As measured, Ni1 Ti2 (Fd-3m) has a volume of 14.94 Å³/atom (diffraction). With GGA-PBEsol, we obtain for Ni1 Ti2 (space group Fm-3m, cubic) a volume per atom of 16 Å3/atom.
With GGA-PBEsol, we obtain for As3 Bi1 Fe4 Li4 (space group P4mm, tetragonal) (-2.4% strain applied along the [001] axis) a volume per atom of 15 Å3/atom.
With GGA-PBEsol, we obtain for W3Mo (space group R-3m) a volume per atom of 16 Å3/atom.
Calculations on Al1 Ga1 N1 P1 (space group R3m, rhombohedral) with PET-MAD-S 1.6 (machine-learned potential) yield a volume per atom of 15 Å3/atom.
With GGA-PBE, we obtain for C1 S1 Zr1 (space group C2/m, monoclinic) (+1% (001) biaxial strain) a volume per atom of 15 Å3/atom.
Calculations on full-Heusler Co2FeAl (+1.5% strain applied along the [001] axis) with CHGNet 0.3.0 (machine-learned potential) yield a volume per atom of 12 Å3/atom.
With PET-MAD-S 1.6 (machine-learned potential), we obtain for O5 V1 W1 (space group I4mm, tetragonal) a volume per atom of 16 Å3/atom.
As measured, PtGe2 (Pnnm) has a volume of 17.39 Å³/atom (diffraction). With PET-OMAD-S (machine-learned potential), we obtain for platinum digermanide (PtGe2) (space group Pnnm, orthorhombic) a volume per atom of 17 Å3/atom.
Calculations on Ag3 Al3 Cu1 Pt1 (space group P4mm, tetragonal) with GGA-PBE yield a volume per atom of 16 Å3/atom.
Calculations on niobium phosphide (NbP) (space group I4_1md, tetragonal) (+1.5% (110) biaxial strain) with GGA-PBEsol yield a volume per atom of 16 Å3/atom.
With rev-vdW-DF2, we obtain for GeBi2Sb2Te7 (space group P3m1) a volume per atom of 32 Å3/atom.
Calculations on Rb2Cu2SeTe (space group P4mm) with GGA-PBEsol yield a volume per atom of 26 Å3/atom.